Compound; Space group; System; Functional; Result; experimental value
trigonal TiTa3Al2C2; P3m1; -; DFT-r2SCAN; "stiffness matrix element C33 336.1 GPa; stiffness matrix element C44 153.4 GPa; VRH Poisson's ratio 0.222; polycrystalline longitudinal sound velocity 6.136 km/s; transverse elastic wave velocity in the polycrystal 3.667 km/s; Debye temperature from elastic wave velocities 499.7 K"; -
Ti2NbCN2; I4/mmm; -; DFT-PBE; mean density of states in a window of roughly ±0.2 eV centred on E_F 0.347 states/eV per atom; -
B1 ZrN; -; (001)-plane biaxial strain: -1%; DFT-PBEsol; cell volume per atom 11.6 Å3/atom; unstrained ZrN (Fm-3m): volume = 11.99 Å³/atom (diffraction)
cubic K4H3Br; Pm-3m; -; PET-OMAD-S (machine-learned potential); E_f -0.57 eV/atom; -
tetragonal TiAg2Al; P4mm; -; DFT-PBEsol; electron-phonon resistivity at 300 K 17.1 μΩ cm; -
fluorite-type CuAl2; -; -; DFT-PBEsol; cell volume per atom 15.6 Å3/atom; CuAl2 (I4/mcm): volume = 14.96 Å³/atom (diffraction)
rhombohedral TaTiC2; R3m; -; DFT-PBEsol; "300 K lattice-scattering resistivity in the basal plane 22.12 μΩ cm; c-axis ρ_e-ph at 300 K 18.30 μΩ cm; EPC constant λ 0.418; conduction-electron mean free path at 300 K 7.117 nm"; -
BAl2P3; Imm2; -; HSE06@PBE; theoretical E_g 1.55 eV; -
cubic WGe2Ru; Fm-3m; -; DFT-PBEsol; "ρ_calc 12.50 g/cm3; average nearest-neighbor distance ⟨d_NN⟩ 2.647 Å; a 6.114 Å; mean Ge-site bond distance (CN = 8) 2.647 Å"; -
cubic RbH; Fm-3m; fixed CsH cell; GW (G₀W₀@PBE); theoretical E_g 5.27 eV; unstrained RbH (Fm-3m): band gap = 4.91 eV (powder, optical transmission)
hcp Lu; -; -; PET-OMAD-S (machine-learned potential); "shear modulus (VRH average) 27.16 GPa; Hill-averaged Young's modulus 68.44 GPa; stiffness matrix element C11 88.35 GPa; stiffness matrix element C12 31.77 GPa; stiffness matrix element C13 22.32 GPa; stiffness matrix element C33 98.35 GPa"; shear modulus = 27.2 GPa (hcp), Young's modulus = 68.4 GPa (hcp, 300 K), C11 = 86.2 GPa (single crystal), C12 = 32 GPa (hcp, single crystal, 300 K, adiabatic), C13 = 28 GPa (single crystal), C33 = 80.86 GPa (hcp, single crystal, 300 K)
tetragonal IrHg2; P4/mmm; -; DFT-PBEsol; "stiffness matrix element C33 243.6 GPa; stiffness matrix element C44 69.61 GPa; VRH Poisson's ratio 0.320; polycrystalline longitudinal sound velocity 3.592 km/s; transverse elastic wave velocity in the polycrystal 1.848 km/s; Debye temperature from elastic wave velocities 222.8 K"; -